First-principles data

At the r2SCAN+DMFT at 600 K with a fixed double counting, paramagnetic, with an assumed rate for phonons level, VO2 [P2_1/c] (double counting: fixed, bands: r2scan, kelvin: 600) shows a paramagnetic-state electrical resistivity at 600 K from dynamical mean-field theory of 315 uOhm cm. At the r²SCAN level, Ag3Be8Ga2AlO14 [P-3m1] shows a theoretical density of 5.28 g cm⁻³, a decomposition energy (negative if stable) of 50 meV per atom and a cohesive energy of 5.51 eV atom⁻¹. At the r²SCAN level, CsSi8H [P2_1/m] shows a theoretical density of 2.77 g cm⁻³, a decomposition energy (negative if stable) of 18 meV per atom and a cohesive energy of 4.08 eV atom⁻¹. At the r2SCAN+rVV10 level, thoreaulite (SnTa2O6) shows a volume per atom of 12.8 Å³/atom. In experiments on SnTa2O6 (Cc), the volume is 12.85 Å³/atom (diffraction). According to r²SCAN, Cu2CdSiS4 [I-42m] (temperature: 600, doping: 21) has a peak σS² along the most favorable axis relative to σS² along the least favorable axis at equal n-type doping (600 K) of 1.3, a p-type Fermi surface complexity factor N_v*K* (10²¹ cm⁻³, 600 K) of 4.0 and a peak σS² along the most favourable axis relative to σS² along the least favourable axis at equal p-type doping (600 K) of 2.0. According to r2SCAN+rVV10, the (001) surface of KNaCu6S4 [C2/m] has an ionisation energy of 2.87 eV. At the r2SCAN+DMFT at 600 K level, VO [Pm-3m] (double counting: following, bands: r2scan, kelvin: 600) shows a sensitivity of the electrical resistivity to a factor-of-ten decrease in the assumed scattering rate of 76 %. At the r2SCAN+rVV10 level, RuRhIn2 [Fm-3m] shows a ΔH_f of -0.30 eV atom⁻¹. According to r²SCAN, Ti2Nb2In [I4/mmm] has a volume per atom of 18.3 Å³/atom. According to r²SCAN, the (01-12) surface plane of LaBiAl2O6 [R3] has a specific surface energy of 1.32 J/m^2. According to r²SCAN, YOF [P2_1/m] has a compression modulus of 90 GPa. According to Boltzmann equation in PET-MAD, on a structure that the potential relaxed and DFT didn't, NaGa2SnP3 [P63mc] (temperature: 300) has a relative coherence contribution to the lattice thermal conductivity at 300 K (BTE, machine-learned potential) of 1.03 %, a 4ph share of the total scattering rate of heat-carrying phonons at 300 K (phonon BTE with an ML potential) of 13.1 %, a mean free path above which phonons carry half of the heat at 300 K (Boltzmann transport, machine-learned potential) of 34.4 nm, a κ_ph(300 K) along a from Boltzmann transport with a machine-learned force field of 10.07 W m-1 K-1, a κ_lat along the b axis at 300 K from the phonon Boltzmann equation with a machine-learned potential of 10.07 W m-1 K-1 and a c-axis phonon thermal conductivity κ_ph at T = 300 K (Boltzmann transport equation, MLFF) of 1.49 W m-1 K-1.